DFT results

When Al3NSb2 in P3m1 is calculated with MACE-MPA-0 (machine-learned potential) (remark: doubtful: it relaxed to a cell whose proportions differ from the given one's by over 8%), the V/N is 21.7 Å³/atom.
We ran MACE-MPA-0 (machine-learned potential) on tetragonal niobium phosphide in No. 109 (biaxially strained by -2% in the (001) plane) and found that its energy relative to the unstrained structure is 16.59 meV atom⁻¹ and its mean in-plane stress (negative in compression) is -8.833 GPa.
When rhombohedral WGa3Al3O12 in No. 146 is calculated with PBEsol, the lattice parameter a is 8.750 Å, the length of lattice vector c is 8.181 Å, the D_calc is 6.115 g cm⁻³, the average nearest-neighbor distance is 1.888 Å, the shortest Al–neighbor distance in the first coordination shell is 1.850 Å and the first-shell Al bond distance (max.) is 2.022 Å.
When Sc3InN4 in R-3m (-3% biaxial strain in the (0001) plane) is calculated with LAK, the me* is 0.44 m_0.
We ran r2SCAN on Pb2HfTiO6 in P4/mmm (at 6 GPa) and found that its relative change in volume ΔV/V0 is -3.025 %.
When galena (PbS) in Fm-3m (started as rocksalt) is calculated with PW91, the computed Eg (direct) is 0.311 eV. Experiment gives it a smallest direct gap of 0.41 eV (rocksalt, 300 K).
We ran PBEsol on a freestanding sheet of cadmium chloride and found that its ionisation energy is 7.92 eV.
We ran PBE on orthorhombic SnTiPbBaO6 in No. 44 and found that its computed electronic band gap is 2.48 eV.
We ran LDA on trigonal Ni2FeO3 in No. 164 and found that its magnetization M is 1.11 Bohr magnetons per atom.
We ran PBE+D3(BJ) on In4Se3S in P3m1 and found that its average nearest-neighbor distance is 2.623 Å, its lattice parameter a is 3.979 Å, its length of lattice vector c is 16.66 Å and its ⟨dNN⟩ (In site, 4-fold coordination) is 2.662 Å.
When orthorhombic TiPbO2Se in No. 25 is calculated with PBEsol, the enthalpy of formation is -1.72 eV per atom.
When hexagonal Ti2LaCsSe6 in No. 187 (using the CsLaZr2Se6 cell parameters) is calculated with AM05, the DOS near EF (about ±0.2 eV) is 0.329 states/eV per atom.
When trigonal Al3In3PAs5 in No. 156 (biaxially strained by +3% in the (0001) plane) is calculated with r2SCAN, the me* is 0.09 m_0.
When Ga5AlAs6 in P3m1 is calculated with LDA (remark: doubtful: it includes the strain energy of another functional's geometry), the enthalpy of formation is -0.34 eV per atom.
We ran WC on hexagonal tantalum carbide in No. 194 and found that its V/N is 13.0 Å³/atom. In experiments on TaC (Fm-3m), the volume is 11.04 Å³/atom (diffraction).
When trigonal Al2Ge2Se2S3 in No. 156 is calculated with rev-vdW-DF2, the D_calc is 4.138 g cm⁻³, the average nearest-neighbor distance is 2.567 Å, the lattice parameter a is 3.697 Å and the length of lattice vector c is 15.37 Å.
We ran r2SCAN on tetragonal CdLiCsF4 in No. 123 and found that its D_calc is 3.956 g cm⁻³, its average nearest-neighbor distance is 2.342 Å, its lattice parameter a is 4.327 Å, its length of lattice vector c is 7.358 Å and its ⟨dNN⟩ (Cd site, 6-fold coordination) is 2.163 Å.
We ran PET-OMAD-S (machine-learned potential) on fcc scandium dihydride (biaxially strained by +3% in the (001) plane) and found that its V/N is 9.1 Å³/atom. Experiment gives unstrained ScH2 (Fm-3m) a volume of 9.12 Å³/atom (diffraction).
When rock-salt europium sulfide (uniaxial [111] strain of +1.6%) is calculated with TPSS, the magnetization M is 3.47 Bohr magnetons per atom. Experimentally, unstrained EuS (fcc, Fm-3m) has a saturation moment per atom of 3.5 μB.
We ran PBE+D2 on tetragonal ordered Mg0.5Cd0.5Te in No. 115 (uniaxial [001] strain of +2.4%) and found that its computed electronic band gap is 1.46 eV.
We ran r2SCAN on Li3N in P6/mmm (+2% biaxial strain in the (0001) plane) and found that its energy relative to the unstrained structure is 4.180 meV atom⁻¹ and its mean in-plane stress (negative in compression) is 2.938 GPa.
We ran MACE-MPA-0 (machine-learned potential) on rhombohedral Sn2CdMgO6 in No. 146 (at 3 gigapascals) and found that its V/N is 12.2 Å³/atom.
When a freestanding sheet of AgP2BiSe6 (under an in-plane biaxial strain of -3%) is calculated with HSE06@PBE (remark: doubtful), the ionisation energy is 6.19 eV.
We ran rigid-ion Morse (force field) on monoclinic Sn3SiGe2O12 in No. 3 (remark: doubtful: it relaxed to a cell whose proportions differ from the given one's by over 8%) and found that its V/N is 18.3 Å³/atom.
We ran PET-OMat-S (machine-learned potential) on monoclinic WTaGe2Si2 in No. 5 and found that its bulk modulus K is 174 GPa.
We ran r2SCAN on orthorhombic NiRb2As2O7 in No. 18 and found that its largest single-site spin moment (m_max) is 1.700 μ_B.
We ran B3LYP on CuAu-ordered GaSb0.5As0.5 (ε_biax = +2.25% in the (100) plane, all other strains zero) (remark: doubtful: it includes the strain energy of another functional's geometry) and found that its energy relative to the unstrained structure is -8.247 meV atom⁻¹.
We ran PBE on orthorhombic Ta8C3N5 in No. 25 (Pmm2-ordered, unlike-pair fraction 42%) and found that its V/N is 11.0 Å³/atom.
When tetragonal ordered Mg0.5Zn0.5Se in No. 115 (biaxially strained by +0.5% in the (100) plane) is calculated with PET-MAD-S 1.6 (machine-learned potential), the energy relative to the unstrained structure is 0.371 meV atom⁻¹ and the mean in-plane stress (negative in compression) is 0.493 GPa.
We ran PBEsol on orthorhombic CrTiB3 in No. 63 (using the TiMoB3 cell parameters) and found that its magnetization M is 0.23 Bohr magnetons per atom.
We ran PBE on Ta2Nb3C2N3 in Amm2 and found that its V/N is 11.2 Å³/atom.
We ran PET-OMat-S (machine-learned potential) on CdZnTe2 in P-4m2 and found that its elastic stiffness constant C44 is 23.67 GPa, its polycrystalline Poisson's ratio ν (Hill average) is 0.306, its longitudinal sound speed in the polycrystalline material is 3.334 km s⁻¹, its S-wave velocity of the polycrystalline material is 1.762 km s⁻¹ and its elastic-constant Debye temperature TD is 183.1 K.